BaSrIrGa (R3m)
functional: HSE06 hybrid DFT
density of states within about 0.2 eV of the Fermi level: 0.675 states/eV per atom
mean Fermi velocity: 3.353 10⁵ m/s

TaPtZn2 (P4mm)
functional: DFT (PBEsol)
bulk modulus: 166 GPa

ThCaIBr5 (#1)
functional: PET-MAD-S 1.6+D3(BJ) (machine-learned potential)
bulk modulus: 14 GPa

ordered Sn0.25Si0.75 (#115), at 1 gigapascals
functional: HSE12
volume: 22.9 Å³/atom

fergusonite LaNbO4 (C2/c), +1.2% biaxial strain in the (001) plane
functional: r2SCAN meta-GGA
remark: without LO-TO splitting
highest zone-center phonon frequency: 806 cm-1
experiment: LaNbO4 (C2/c): highest zone-centre phonon 803 cm⁻¹ (at room temperature, by Raman spectroscopy, on a polycrystal)

Mg2Hg3S5 (R-3m)
functional: r2SCAN meta-GGA
density of states within about 0.2 eV of the Fermi level: 0.262 states/eV per atom

Cu3Au-type Cu3Pt
functional: HSE06 hybrid DFT
volume: 12.8 Å³/atom

ordered Zn1.5Hg0.5WO4 (#1), uniaxial strain ∥ [001]: +1.2%
functional: r2SCAN meta-GGA
lattice constant a: 4.788 Å
lattice constant b: 6.718 Å
lattice constant c: 7.070 Å
density: 7.533 g/cm³
mean distance to the nearest neighbour: 1.900 Å
shortest distance from Hg to its first shell of neighbours: 2.356 Å

Ta2PbBa3O9 (#164)
functional: MACE-MPA-0 (machine-learned potential)
bulk modulus: 110 GPa

Ti2ScSi2 (#127)
functional: r2SCAN meta-GGA
resistivity from phonons at 300 K (in the basal plane): 84.85 μΩ cm
resistivity from phonons at 300 K (along c): 38.43 μΩ cm
electron-phonon coupling constant λ: 0.469
electrons' mean free path at 300 K: 2.306 nm

ordered CdTe0.25S0.75 (#215)
functional: WC
remark: doubtful: it includes the strain energy of another functional's geometry
energy of mixing from CdTe and CdS in the F-43m structure: 30.94 meV/atom

ordered CuIn0.5Al0.5S1.5Se0.5 (#1)
functional: DFT-LDA
volume: 19.6 Å³/atom

MgLiCsS2 (#12)
functional: HISS
volume: 24.9 Å³/atom

cubic antiperovskite Sr3GeO (#221)
functional: r2SCAN meta-GGA
lattice constant a: 5.045 Å
density: 4.547 g/cm³
mean distance to the nearest neighbour: 2.731 Å
mean distance from Sr to its 2 nearest neighbours: 2.522 Å

Ga2Al3As5 (Cm)
functional: optPBE-vdW
calculated band gap: 1.01 eV

Ga2SeS (P2/m)
functional: BLYP+D3(BJ)
formation energy: -0.71 eV/atom

AgScSSe (#8), under biaxial strain of -3% in the (010) plane, other dimensions fixed
functional: HSE06 hybrid DFT
calculated band gap: 1.42 eV

sodium hafnate (#15)
functional: DFT (PBEsol)
remark: doubtful: two programs disagree under PBEsol
formation energy: -2.56 eV/atom

CuTi5 (#65), using the V5Cu cell parameters
functional: r2SCAN meta-GGA
calculated band gap: 0.00 eV

Zn2CaAs2 (#164), biaxial ε∥ = -3%, (0001) plane
functional: WC
hole mass (harmonic mean over directions): 0.151 m_e

beta-NaS (P63/mmc), +1% biaxial strain in the (0001) plane
functional: PET-OMat-S (machine-learned potential)
volume: 23.0 Å³/atom
experiment: unstrained NaS (R-3m): volume 26.23 Å³/atom (diffraction)

Cr2V4N3 (#5)
functional: DFT (PBEsol)
elastic Debye temperature: 751.2 K

Au5Sn (R32), at 10 GPa
functional: PET-OMAD-S (machine-learned potential)
remark: without LO-TO splitting
highest zone-center phonon frequency: 161 cm-1

BaSiN2 (#122), biaxial ε∥ = +0.8%, (110) plane
functional: SOGGA11
remark: without LO-TO splitting
highest zone-center phonon frequency: 998 cm-1